Simulation summary

Cd$_2$Zn$_3$S$_3$Se$_2$ in R3m was studied in Stillinger-Weber (force field) (remark: without LO-TO splitting), where its top optical phonon equals 446 cm-1. t-Te was studied in rVV10 (remark: without LO-TO splitting), where its top optical phonon equals 123 cm-1. In experiments on it, the highest zone-centre phonon is 141 cm⁻¹ (Raman at room temperature). PbSn2Se3 in P-3m1 was studied in PET-MAD-S 1.6 (machine-learned potential) (remark: without LO-TO splitting), where its top optical phonon equals 150 cm-1. vanadium nitride (VN) in Fm$\bar{3}$m was studied in PBEsol (remark: without LO-TO splitting), where its top optical phonon equals 392 cm-1.